Calculated properties

Task: estimate the r2SCAN+D3(BJ) result for the (100) surface of CdHgS2 in Pca21 (10.8 Å film).
Answer: E_vac − E_VBM 6.0 eV

Task: estimate the LDA result for a nanosheet of In3GaTe4 (indium gallium telluride) in Pm (layer number N = 1) (remark: doubtful).
Answer: E_vac − E_VBM 5.5 eV

Task: estimate the PBEsol0 result for the (11-20) surface of NaCrSe2 in R-3m (7.4 Å film).
Answer: E_vac − E_VBM 5.5 eV

Q: What does GGA-PBE give for a (0001)-oriented surface of InGaO3 (indium gallium oxide) in R-3 (d_slab = 9.5 Å)?
A: The E_vac − E_VBM is 6.3 eV.

Q: What does GGA-PBEsol give for the (100) surface of Hg5STe4 in Imm2 (9.1 Å film)?
A: The E_vac − E_VBM is 5.0 eV.

Q: What does LDA give for a (100)-oriented surface of Al2PAs in Pmn21 (d_slab = 7.9 Å)?
A: The E_vac − E_VBM is 5.7 eV.

Q: What does PBE+D3 give for a (100)-oriented surface of Te2Se in C2 (d_slab = 14.4 Å)?
A: The E_vac − E_VBM is 4.7 eV.

Q: What does GGA-PBEsol give for a (111)-oriented surface of cuprite (copper(I) oxide) (d_slab = 7.3 Å)?
A: The E_vac − E_VBM is 4.9 eV.
Measurements on it find an ionisation energy of 5.78 eV ((111) face, 90 K, 6 eV laser photoemission).

Q: What does GGA-PBEsol give for a slab model of the (100) surface of zirconium dioxide (ZrO2) (around 9 angstroms thick, outermost zirconium swapped out for hafnium)?
A: The E_vac − E_VBM is 5.2 eV.

Task: estimate the PBE+D3(BJ) result for a nanosheet of bismuth(III) telluride (Bi2Te3) in R-3m (layer count 3).
Answer: E_vac − E_VBM 4.9 eV
Experiment gives Bi2Te3 (R-3m) an ionisation energy of 5.3 eV (photoemission threshold).

Task: estimate the vdW-DF-C09 result for a nanosheet of WMoSe2Te2 in Cm (layer count 2).
Answer: E_vac − E_VBM 5.0 eV

Q: What does GGA-PBEsol give for a (11-20)-oriented surface of SrCdF4 (strontium cadmium fluoride) in R-3m (d_slab = 5.9 Å)?
A: The E_vac − E_VBM is 6.5 eV.

Q: What does GGA-PBE give for the (010) surface of Ge2STe in Cm (12.1 Å film)?
A: The E_vac − E_VBM is 5.0 eV.

Task: estimate the HSE result for the (11-20) surface of CdZnTe2 in P3m1 (6.6 Å film).
Answer: E_vac − E_VBM 5.9 eV

Task: estimate the WC result for the (001) surface of CdSb in Pbca (17.1 Å film).
Answer: E_vac − E_VBM 4.4 eV

Task: estimate the HSE06@PBE result for a (010)-oriented surface of Sn3SiGe2C6 in Cm (d_slab = 15.3 Å).
Answer: E_vac − E_VBM 5.5 eV

Q: What does HSE06@PBE give for a (11-20)-oriented surface of InGaAlP3 (indium gallium aluminum phosphide) in P3m1 (d_slab = 8.0 Å)?
A: The E_vac − E_VBM is 5.9 eV.

Q: What does LDA give for the (110) surface of SnS in Pnma (7.5 Å film)?
A: The E_vac − E_VBM is 5.4 eV.
Measurements on SnS (Pnma) find an ionisation energy of 4.71 eV (single crystal, 300 K, XPS).

Task: estimate the r²SCAN result for a (100)-oriented surface of CdSb2 (cadmium antimonide) in Pna21 (d_slab = 22.7 Å).
Answer: E_vac − E_VBM 4.6 eV

Task: estimate the PBE+D3 result for a sheet of ZnSnBr6 in R3 (2 layers).
Answer: E_vac − E_VBM 7.2 eV

Task: estimate the GGA-PBE result for a (010)-oriented surface of La2NiSnO6 (lanthanum nickel tin oxide) in P21/c (d_slab = 11.6 Å).
Answer: E_vac − E_VBM 4.9 eV

Q: What does r2SCAN+D4 give for a nanosheet of PbFCl-type calcium hydride bromide (layer count 3)?
A: The E_vac − E_VBM is 7.1 eV.

Q: What does LAK give for the (010) surface of AgCuS in Cmcm (10.3 Å film)?
A: The E_vac − E_VBM is 4.9 eV.

Q: What does GGA-PBE give for a (100)-oriented surface of PdSeS in Pca21 (d_slab = 5.8 Å)?
A: The E_vac − E_VBM is 5.4 eV.